crystal	symmetry	system	functional	remark	volume [Å3/atom]	experimental value
MgHfPtZn	#216	-1.5% biaxial strain parallel to (001)	HSE06	-	16.8	-
Nb2BP	#194	-	HISS	-	13.8	-
VTe2	#164	-	LDA	doubtful	22.7	VTe2 (C2/m): volume 24.47 Å³/atom (diffraction)
ZrOsSn	#189	-	BEEF-vdW	-	19.7	-
Sn3SiGe4	#8	at 2 GPa	r²SCAN	-	26.1	-
K3Mg2BiO6	#12	-	HSE06	-	13.6	-
LaCu2SiAs	#107	-	PET-OMAD-S (machine-learned potential)	-	17.2	-
LiMgHgAs	#216	-	SCAN+rVV10	-	18.5	-
K2YBiSe3S	#6	-	PBEsol	-	28.2	-
GaIn3As2BiSb	Cm	-	HSE06	-	30.9	-
HfZrTi2Si4	#6	-	r²SCAN	-	16.0	-
La2In2TeSe3	Pm	-	PET-OMAD-S (machine-learned potential)	-	27.0	-
Ti2MnTl	P4/mmm	-	MACE-MPA-0 (machine-learned potential)	-	16.7	-
cubic perovskite CsHgF3	-	-	r²SCAN	-	19.4	volume 19.09 Å³/atom (diffraction)
HfVGe2	#44	-	HSE06	doubtful: it relaxed to a cell whose proportions differ from the given one's by over 8%	17.7	-
Zr3N4	C2/m	-	PET-OMAD-S (machine-learned potential)	-	13.3	Zr3N4 (I-43d): volume 10.94 Å³/atom (diffraction)